Ag8Hg4CoGe3O16 (space group No. 5) by r²SCAN -> largest atomic moment 2.85 μB, magnetisation 0.00 T, lead of parallel spins over the best other order -20 meV per magnetic atom
Ba2N (space group No. 166) by r²SCAN -> volume 35.6 Å³/atom; vs measured: volume = 35.03 Å³/atom (293 K, diffraction)
Ba2SrWO6 (space group No. 12) by HSE06 -> energy of formation -2.78 eV/atom
BaMg6Ge2 (space group No. 123), compare: mixture by PBEsol against the same mixture relaxed again -> energy in PBEsol above the mixture of its competing phases 28 meV per atom
Pd2Ag2Al (space group No. 139), (105) facet by PBEsol -> work function 4.79 eV
Rh2Be2Zn (space group No. 139), (110) facet by the study of adsorption in HSE06 (starting from r2SCAN's structures) -> adsorption energy of H by HSE06 -0.43 eV, adsorption energy of CO by HSE06 -1.759 eV, adsorption energy of H less that of CO by HSE06 1.33 eV
SmNbN2 (space group No. 62) by r²SCAN -> bulk modulus 222 GPa
PtSbSe (space group No. 198) by r2SCAN+rVV10 -> shear modulus 43 GPa, Young's modulus 114 GPa
Ca3Se2Cl2 (space group No. 166) by PBEsol ΔSCF, scaled to measurement -> estimated energy of Ce³⁺'s lowest 4f-5d absorption 2.88 eV
ScGaO3 (space group No. 185) by r²SCAN -> shear modulus 92 GPa, Young's modulus 239 GPa
AlB2-type YB2 (space group P6/mmm), (0001) surface by r²SCAN -> work function 3.14 eV
chalcopyrite AgInS2, neutral sulfur-site vacancy by HSE06+D3 -> change of the net moment by a vacancy 0.00 μB
Fe2WO6 (space group No. 136) by r²SCAN -> energy of formation -1.94 eV/atom
CrTe3 (space group No. 14) by r2SCAN+rVV10 -> volume 29.2 Å³/atom
HfTiAl (space group No. 194), (11-20) facet by r²SCAN -> adsorption energy of whole H2O in r2SCAN -0.89 eV
Pt15GaB16 (space group No. 8) by r²SCAN -> density 14.14 g/cm³, energy above competing phases 70 meV/atom, cohesive energy 6.01 eV/atom, states at Fermi level 0.18 per eV per atom